Calculated properties

At the SCAN+rVV10 level, tetragonal perovskite strontium hafnate (uniaxial strain ∥ [110]: -1.5%) shows a cell volume per atom of 13.3 Å3/atom.
According to r²SCAN, HgAsP [C2] (remark: doubtful: it relaxed to a cell whose proportions differ from the given one's by over 8%) has a cell volume per atom of 23.9 Å3/atom.
Experiment gives unstrained TaV2 (Fd-3m) a volume of 15.29 Å³/atom (diffraction). According to GGA-PBEsol, TaV2 [Cmmm] (-0.8% uniaxial strain along [100]) has a cell volume per atom of 14.6 Å3/atom.
According to MACE-MPA-0 (machine-learned potential), IrFeYSi2 [I-4m2] has a cell volume per atom of 15.9 Å3/atom.
According to HSE, PbAg2SiO4 [I-4] (external pressure of 8 GPa) has a cell volume per atom of 13.5 Å3/atom.
According to PET-MAD-S 1.6 (machine-learned potential), Ga4Ag2YCa [Amm2] (uniaxial strain ∥ [100]: -4.5%) has a cell volume per atom of 19.1 Å3/atom.
At the GGA-PBEsol level, NiPd2Co5 [R3m] shows a cell volume per atom of 11.7 Å3/atom.
According to MACE-MPA-0 (machine-learned potential), GaCa2AgTe4 [I-42m] has a cell volume per atom of 38.6 Å3/atom.
According to r²SCAN, NbW2O6 [P42/mnm] has a cell volume per atom of 11.3 Å3/atom.
Measurements on unstrained UBa2Na2O2S4 (P-1) find a volume of 22.92 Å³/atom (100 K, diffraction). At the r2SCAN+D3(BJ) level, UBa2Na2O2S4 [P-1] (uniaxial strain ∥ [001]: +3.6%) shows a cell volume per atom of 23.2 Å3/atom.
At the r²SCAN level, Ca3PSb [Pmmn] shows a cell volume per atom of 29.0 Å3/atom.
According to GGA-PBEsol, Co2Mn13 [C2/m] (remark: doubtful) has a cell volume per atom of 10.5 Å3/atom.
At the r²SCAN level, PtRu [Pm-3m] shows a cell volume per atom of 14.8 Å3/atom.
According to OFR2, RuSc6Se2 [P-62m] has a cell volume per atom of 19.7 Å3/atom.
According to HSE06+D3, C7Cl5N [Pc] has a cell volume per atom of 19.7 Å3/atom.
According to HSE, Zn5Ag [F-43m] has a cell volume per atom of 15.5 Å3/atom.
When FeSi2 (Cmce) is measured, the volume is 12.54 Å³/atom (diffraction). According to r²SCAN, β-iron disilicide has a cell volume per atom of 12.2 Å3/atom.
At the MACE-MPA-0 (machine-learned potential) level, NiRh [I41/amd] shows a cell volume per atom of 12.7 Å3/atom.
At the MACE-MPA-0 (machine-learned potential) level, ZnBaS2O8 [P-3] shows a cell volume per atom of 14.2 Å3/atom.
According to PET-OMAD-S (machine-learned potential), SbAl4PAs4 [Imm2] (external pressure of 6 GPa) has a cell volume per atom of 22.2 Å3/atom.
According to optPBE-vdW, PbZnTe2 [I-42d] has a cell volume per atom of 38.2 Å3/atom.
According to GGA-PBEsol, CoU2S5 [C2/c] (+4.5% (001) biaxial strain) has a cell volume per atom of 18.4 Å3/atom.
At the GGA-PBEsol level, Pt5IrWTa [Amm2] shows a cell volume per atom of 15.1 Å3/atom.
At the HSE level, ZnRu2V [Fm-3m] shows a cell volume per atom of 13.1 Å3/atom.
At the HSE level, Hg2PdK2Cl8 [C2/m] shows a cell volume per atom of 29.3 Å3/atom.
When CsPbI3 (Pnma) is measured, the volume is 47.46 Å³/atom (295 K, diffraction). According to WC, CsPbI3 (cesium lead triiodide) [Cmcm] has a cell volume per atom of 44.1 Å3/atom.
When unstrained CaIrO3 (Cmcm) is measured, the volume is 11.31 Å³/atom (293 K, diffraction). At the HISS level, CaIrO3 (calcium iridate) [P6322] (+1% (0001) biaxial strain) shows a cell volume per atom of 13.6 Å3/atom.
At the r²SCAN level, Ti2CaBaO6 [Pmm2] (+2.4% (100) biaxial strain) shows a cell volume per atom of 12.7 Å3/atom.
In experiments on unstrained C4H10N2O2 (Pnma), the volume is 10.03 Å³/atom (293 K, diffraction). According to HSE06+D3, C4H10N2O2 [Pnma] (+0.8% (100) biaxial strain) has a cell volume per atom of 9.5 Å3/atom.
At the r2SCAN+rVV10 level, InB2N3 [P63/m] (external pressure of 3 GPa) shows a cell volume per atom of 10.4 Å3/atom.
At the GGA-PBEsol level, Nb2V2PdIn [Cmm2] (-2.4% uniaxial strain along [010]) shows a cell volume per atom of 15.8 Å3/atom.
At the WC level, PbSrTe2 [P4/mmm] shows a cell volume per atom of 34.8 Å3/atom.